| compound | space group | system | lab value | functional | result |
|---|---|---|---|---|---|
| MoSSe | P$\bar{6}$m2 | P at the Se position, substitution level 1/8 | - | rVV10 | substitution energy E$_{sub}$ 1.2 eV |
| HfCl$_{4}$ (hafnium tetrachloride) | P2/c | - | volume = 27.35 Å³/atom (diffraction) | PET-OMat-S+D3(BJ) (machine-learned potential) | cell volume per atom 27 Å³/atom |